First-principles data

In the lab, Li2O (Fm-3m) shows a volume of 8.22 Å³/atom (diffraction). α-lithium oxide was studied in PBE+D3, where its average volume per atom equals 8 Å³/atom.
lead zirconate (PbZrO3) in #38 was studied in DFT-r2SCAN, where its m_h* (harmonic average over directions) equals 0.611 m₀.